Computed values

When bis(cyclopentadienyl)dimethylhafnium adsorbed on amorphous Al2O3 with 7.2 OH/nm² (1.11 nm² cell) is calculated with transition-state theory on ωB97M-V//r²SCAN+rVV10 (remark: not checked against measurements; includes a surface proton's move; one patch of a glass that a learned potential made; the slab has a lower form), the molecular desorption activation energy from the local Arrhenius slope at 250 °C is 0.95 eV, the log10[k_des,mol (s⁻¹)] at 150 °C is 8.4, the log10[k_des,mol (s⁻¹)] at 250 °C is 10.6, the log10[k_des,mol (s⁻¹)] at 350 °C is 12.1 and the log10[k_des,mol (s⁻¹)] at 450 °C is 13.1.
We ran rev-vdW-DF2 on the CH3CH* + O* → CH2CH* + OH* step on the (111) surface of Pt (remark: this method missed its lab check) and found that its energy barrier measured from the isolated adsorbed reactants is 1.09 eV.
When an O atom (bonded to 2 In and 2 Zn; 3.37 Å from the defect) at interstitial H (charge -1; as H on metal; nearest metals Zn at 1.7 Å, In at 1.8 Å, In at 3.1 Å, Zn at 3.1 Å and In at 3.3 Å) in amorphous In-Zn-O with In:Zn = 1:1 is calculated with r²SCAN (remark: such values missed their lab check; a learned potential made the glass; usually not the lowest form at this charge; includes a lasting rearrangement of the glass; the sign means little, as η is near 1), the electric quadrupole coupling constant C_Q of the O-17 nucleus is 3.24 MHz and the electric field gradient asymmetry parameter is 0.90.
When Y_B in zincblende boron arsenide (neutral, Y relaxed off the site, like an interstitial beside a vacancy, 1e20 defects/cm³) is calculated with PBEsol (partly with r²SCAN force constants) + T-matrix and Boltzmann transport (remark: the same calculation in r2SCAN missed its lab check; from a small supercell, whose images affect the defect strongly), the mean rate of pure mass-difference scattering of phonons by defects at 1.5 THz is 0.33 ns⁻¹, the mean rate of pure mass-difference scattering of phonons by defects at 2 THz is 1.3 ns⁻¹, the mean rate of pure mass-difference scattering of phonons by defects at 3 THz is 15 ns⁻¹, the mean rate of pure mass-difference scattering of phonons by defects at 4 THz is 73 ns⁻¹, the mean rate of pure mass-difference scattering of phonons by defects at 6 THz is 24 ns⁻¹ and the mean rate of pure mass-difference scattering of phonons by defects at 8 THz is 21 ns⁻¹.
We ran transition-state theory on HSE06-D3(BJ)//r²SCAN+rVV10 on the reaction O-H* + Ru(tmm)(CO)3 → O-Ru(CO)3(tmm·H)* (Ru(tmm)(CO)3 = tricarbonyl(trimethylenemethane)ruthenium) on dried amorphous SiO2, with strained, exposed Si and 1.4 free OH per nm² (1.45 nm² cell, gas at 10 Pa) (remark: r2SCAN+rVV10 missed its lab check on sticking probabilities; a lower path may exist; one patch of a glass that a learned potential made; the product can fall back, so it assumes a further step that takes 1 s; the saddle covers only part of the step; the saddle may be that of another motion; the slab has a lower form) and found that its log10 of the site-normalized net reaction rate in s⁻¹ at 150 °C, with competing channels neglected is -5.0, its log10 of the site-normalized net reaction rate in s⁻¹ at 250 °C, with competing channels neglected is -6.7, its log10 of the site-normalized net reaction rate in s⁻¹ at 350 °C, with competing channels neglected is -7.8 and its log10 of the site-normalized net reaction rate in s⁻¹ at 450 °C, with competing channels neglected is -8.6.
In the lab, Os4LaSb12 (Im-3) shows a = 9.308 Å. We ran r²SCAN on filled skutterudite Os4LaSb12 and found that its a is 9.367 Å.
When the gas-phase ion-pair formation e⁻ + AlMe2(OCH2CF3) → AlMe2⁺ + OCH2CF3⁻ + e⁻ is calculated with PBE0-D3(BJ)//ωB97X-D3(BJ) (remark: not checked against measurements), the thermodynamic energy threshold E_thr at 0 K is 8.77 eV.
When silicon-doped P6₃mc ZnO with 1.39% substitution on the zinc sublattice (5.9×10²⁰ dopant atoms/cm³) (periodic array of neutral dopants, at the undoped r2SCAN lattice, no spin-orbit coupling) is calculated with TASK on r²SCAN geometries (remark: not checked against measurements), the band velocity at E_F normalised to the undoped value after correction for band folding by the dopant array is 1, the retained spectral weight (unfolded band, Fermi surface) is 97 %, the contribution of silicon orbitals to the band on the Fermi surface (FS) is 0.3 % and the fraction of the band on the replaced host atom prior to doping, at the Fermi surface is 0.6 %.
We ran HSE on the Ge_Si–Vac_N complex in beta-silicon nitride (P63/m) (charge -2, spin 1/2, on the N site with 3 Si at a mean 1.74 Å, about Cs symmetry, nucleus: N with 2 Si at 1.66 to 1.67 Å and 1 Ge at 2.15 Å, 2.15 Å from the atom with the most spin, mean of 2 alike) and found that its isotropic ¹⁴N hfcc is 38.4 MHz, its axial part b of the ¹⁴N hyperfine interaction (A∥ = a_iso + 2b) is 3.95 MHz, its C_Q(¹⁴N) is -1.70 MHz, its asymmetry parameter η is 0.10, its local spin population from Voronoi analysis is 0.092 electrons and its s-orbital spin population in the atom's PAW sphere is 0.013 electrons.
When cod adsorbed on Ru(0001) (cod: 1,5-cyclooctadiene) is calculated with RPBE//rev-vdW-DF2 (remark: the same calculation in rev-vdW-DF2 missed its lab check), the ΔE_ads (negative for stable adsorption) is -0.11 eV and the formation energy referenced to gas-phase CH4 and H2 is 9.18 eV.
When polar orthorhombic Hf0.5Zr0.5O2 (space group 29) with a cation-site Ti fraction of 25% (stress-free, one quasi-random Hf12Zr12Ti8O64 cell, uniform polarization reversal with oxygen crossing the cation planes, through Pbcm) is calculated with GGA-PBEsol (remark: not checked against measurements), the energy barrier for polarization reversal is 104.7 meV per formula unit, the E_reversed − E_initial (dopants fixed in place) is -1.7 meV per formula unit and the c-axis spontaneous polarization, half the polarization change on switching is 70.8 μC/cm2.
We ran PBE0-D3(BJ) on r²SCAN+rVV10 geometries on the reaction Hf-O + H2O → Hf-OH + H-O of one molecule with one Hf-O bond in amorphous Hf2Si2O5N2 network (at one 2.11 Å bond picked as typical, with the attacked Hf bonded to 4 O and 2 N, and the leaving O to 1 Si and 2 Hf at angles of 97° and 100° to the bond) (remark: barely checked against measurements; a learned potential made the glass; other bonds change too; probably about 0.2 eV too low, to judge by coupled cluster on molecules; the search is unsure in glasses with a metal; includes the molecule's move from another atom, where it may react more easily; the attacked bond doesn't fully break; a higher saddle may lie on the way) and found that its activation energy relative to the molecule's lowest-energy state next to the bond is 1.84 eV.
When the isolated neutral I–Bi diatomic system (lowest electronic state found, relative to the separate atoms) is calculated with scalar-relativistic CCSD(T) (remark: not checked against measurements), the interatomic potential energy U(r) at r = 0.8 Å is 981.7 eV, the interatomic potential energy U(r) at r = 0.9 Å is 621.4 eV, the interatomic potential energy U(r) at r = 1 Å is 396.7 eV and the interatomic potential energy U(r) at r = 1.1 Å is 256.9 eV.
We ran harmonic transition-state theory on optB88-vdW//rev-vdW-DF2 on HI(ads) + O(ads) → OH(ads) + I(ads) on Si-terminated tetragonal MoSi2(112) (remark: the same calculation in rev-vdW-DF2 missed its lab check on barriers; the surface itself rearranges) and found that its log10 of the forward rate coefficient in s⁻¹ per surface site at 200 °C, for unit coverages of the reactants is 11.9, its log10 of the forward rate coefficient in s⁻¹ per surface site at 300 °C, for unit coverages of the reactants is 11.8, its log10 of the forward rate coefficient in s⁻¹ per surface site at 400 °C, for unit coverages of the reactants is 11.8 and its log₁₀(k_−1/s⁻¹), reverse step, per site with θ = 1 for each reacting adsorbate, T = 300 °C is -1.6.
When the isolated neutral F–Sr diatomic system (lowest electronic state found, relative to the separate atoms) is calculated with scalar-relativistic PBE0 (remark: not checked against measurements), the interatomic potential energy U(r) at r = 1.6 Å is -2.227 eV and the interatomic potential energy U(r) at r = 1.8 Å is -4.789 eV.
When Ga on Zn's site next to Zn on Ga's site in InGaZnO4 (P2/m) (Ga and Zn ordered in rows, charge +1, spin 1/2, about C1 symmetry, nucleus: Ga with 4 O at 1.86 to 1.90 Å, part of the defect, 4.17 Å from the atom with the most spin) is calculated with r²SCAN on HSE06 geometries (remark: the isotropic part lacks core polarization; in a test radical the isotropic part was over 25% off the all-electron value), the isotropic hyperfine parameter a(⁶⁹Ga) is -2.76 MHz and the ⁶⁹Ga anisotropic hyperfine parameter b (A∥ = a + 2b) is 0.17 MHz.
We ran PBEsol (partly with r²SCAN force constants) + T-matrix and Boltzmann transport on Pt on In's site in bixbyite In2O3 (Ia-3) (S6-symmetric In site, charge +1, no free-carrier scattering, 1e20 defects/cm³) (remark: the same calculation in r2SCAN missed its lab check on dopants that give free carriers; the defect's scattering is probably a little low) and found that its average inverse phonon lifetime due to defects at 0.5 THz is 0.030 ns⁻¹, its average inverse phonon lifetime due to defects at 1 THz is 0.43 ns⁻¹, its average inverse phonon lifetime due to defects at 1.5 THz is 1.9 ns⁻¹, its average inverse phonon lifetime due to defects at 2 THz is 5.8 ns⁻¹, its average inverse phonon lifetime due to defects at 3 THz is 22 ns⁻¹ and its average inverse phonon lifetime due to defects at 4 THz is 28 ns⁻¹.
We ran rev-vdW-DF2//r²SCAN+rVV10 on trimethylaluminium adsorbed on clean TiN(100) (1.16 nm² cell) (remark: not checked against measurements) and found that its adsorption energy for molecular (undissociated) adsorption, negative if favourable is -1.80 eV.
We ran transition-state theory on optB88-vdW//r²SCAN+rVV10 on the reaction O-H* + Hf(NMe2)4 → O-Hf(NMe2)3* + HNMe2 (Hf(NMe2)4 = tetrakis(dimethylamido)hafnium) at a full inhibitor layer of pivalic acid (bound by tBuCOOH + OH* → C5H9O2* + H2O; 3.3 per nm²), less one molecule per cell, on amorphous HfO2 with 6.7 OH per nm² (1.19 nm² cell, gas at 10 Pa) (remark: not checked against measurements; one patch of a glass that a learned potential made; with estimated vibrations) and found that its log10 of the site-normalized net reaction rate in s⁻¹ at 150 °C, with competing channels neglected is -3.5, its log10 of the site-normalized net reaction rate in s⁻¹ at 250 °C, with competing channels neglected is -4.0 and its log10 of the site-normalized net reaction rate in s⁻¹ at 350 °C, with competing channels neglected is -4.5.
We ran ωB97X-D3(BJ) on an intermediate species in the vapor-phase oxidative addition RhCl(PF3) + SiH2Cl2 → Rh(SiH2Cl)Cl2(PF3) (triplet, with both the old and the new bonds, off the path) and found that its Si-Cl internuclear distance for the bond broken in going from reactants to products is 2.07 Å, its silicon-chlorine bond order from Mayer analysis for the bond that the reaction breaks is 1.03, its Rh–Si separation for the bond created by the reaction is 2.51 Å, its rhodium-silicon bond order from Mayer analysis for the bond that the reaction forms is 0.40, its Rh–Cl separation for the bond created by the reaction is 2.68 Å and its rhodium-chlorine bond order from Mayer analysis for the bond that the reaction forms is 0.30.
We ran r²SCAN+rVV10 on SiH2(NEt2)2 adsorbed on bare bixbyite Y2O3(111) (coverage 0.52 per nm², intact) and found that its shortest bond length between an N atom of the adsorbate and an Y atom of the surface is 2.68 Å, its shortest bond length between an H atom of the adsorbate and an Y atom of the surface is 2.27 Å, its shortest bond length between an Si atom of the adsorbate and an O atom of the surface is 1.72 Å, its largest change in Si-N bond length on adsorption is 0.150 Å, its largest change in Si-H bond length on adsorption is 0.131 Å and its largest change in C-N bond length on adsorption is 0.020 Å.
We ran harmonic transition-state theory on RPBE//rev-vdW-DF2 on the reaction Cu(iPr-amd)* → Cu(CH3CH(CH2)NC(CH3)NCH(CH3)CH3)* + H* on Al-terminated θ-CuAl2(001) precovered with 21.9 Cu per nm² (1.83 nm² cell, iPr-amd: N,N'-diisopropylacetamidinate) (remark: the surface itself rearranges; counts from the reactant's rearranged layer; the top may be too high, as its layer is in a higher form than the reactant's; the layer is metastable; may be too fast, as any rise to the separated fragments isn't counted) and found that its log10 γ at 300 °C, γ = reaction probability per gas-surface collision is -0.2.
When a Ga atom (bonded to 4 O at 1.83 to 1.90 Å) in amorphous form of Ga2O3 (defect-free, quenched sample 4) is calculated with r²SCAN (remark: such values missed their lab check; a learned potential made the glass), the ⁷¹Ga quadrupole coupling constant (C_Q) is 13.4 MHz and the electric field gradient asymmetry parameter is 0.59.
We ran r²SCAN-D4/SMD//B3LYP-D4 with no outer waters on the aqueous conversion of [VO(H2O)5]²⁺ (octahedral, doublet) to [VO(H2O)4]²⁺ (square pyramidal, doublet) (balanced by liquid water) (remark: not checked against measurements) and found that its standard Gibbs free energy change at 25 °C is 28.2 kJ/mol.